Simulation summary

half-Heusler HfIrBi [No. 216]; LDA (VWN); computed electronic band gap: 0.0 eV
Ni4PdPt3 [No. 139]; PET-OMat-S (machine-learned potential); wavenumber of the lowest-lying optical phonon at the Brillouin zone centre (negative if imaginary): 58.03 cm⁻¹
GdIr [No. 194]; HSE06 hybrid DFT; computed electronic band gap: 0.0 eV
Pb2Sn3HgSe6 [No. 8]; DFT (PBEsol) (remark: without LO-TO splitting); ω_max(Γ): 149 cm⁻¹
CoPd2Ni [P4/mmm]; r2SCAN+SOC; computed electronic band gap: 0.0 eV
ordered Y2Se0.5S2.5 [No. 8]; PET-OMat-S (machine-learned potential); VRH shear modulus G: 28.54 GPa; Hill-averaged Young's modulus: 70.83 GPa; max. Γ phonon freq. (computed cell): 293.3 cm⁻¹; mixing energy relative to Y2Se3 and Y2S3 in the C2/m structure: -1.775 meV/atom; VRH Poisson's ratio: 0.241; polycrystalline longitudinal elastic wave velocity vl: 4.736 km s⁻¹
NaGaSi [P63/mmc]; r2SCAN meta-GGA; mean atomic volume: 23 Å^3/atom
In2AlP2Sb [No. 156]; DFT (PBEsol); wavenumber of the lowest-lying optical phonon at the Brillouin zone centre (negative if imaginary): 36.07 cm⁻¹
8H-ZnS, -2.4% biaxial strain parallel to (10-10); DFT (PBEsol); mean atomic volume: 19 Å^3/atom; vs expt.: unstrained ZnS (8-layer polytype, P63mc): volume = 19.71 Å³/atom (diffraction)
Ba2ScBiO6 [No. 148], -2% biaxial strain parallel to (0001); r2SCAN meta-GGA (remark: without LO-TO splitting); ω_max(Γ): 744 cm⁻¹
ordered Sn0.125Ge0.25Si0.625 [No. 111], uniaxially strained by +1% along [001]; LAK; mean atomic volume: 23 Å^3/atom
LaNbS4 [C2/c]; DFT (PBEsol); mass density: 4.403 g/cc; average nearest-neighbor distance ⟨dNN⟩: 2.455 Å; cell parameter a: 7.978 Å; length of lattice vector b: 13.63 Å; c: 6.148 Å; angle β between the conventional lattice vectors a and c: 125.7 °
Ba2HfOS3 [No. 71]; DFT (PBEsol); bulk modulus B0: 77 GPa
BaScSb [No. 129]; PET-OMat-S (machine-learned potential); heat of formation: -0.8 eV/atom
Nb4InC2P [No. 187]; optB88-vdW; computed electronic band gap: 0.0 eV
KBiTi2O6 [No. 99]; HSE06 hybrid DFT; computed Eg (direct): 4.093 eV; vs expt.: K0.5Bi0.5TiO3 (alloy, P4mm): optical gap = 3.01 eV (ceramic, direct-gap Tauc plot, UV-visible Tauc plot)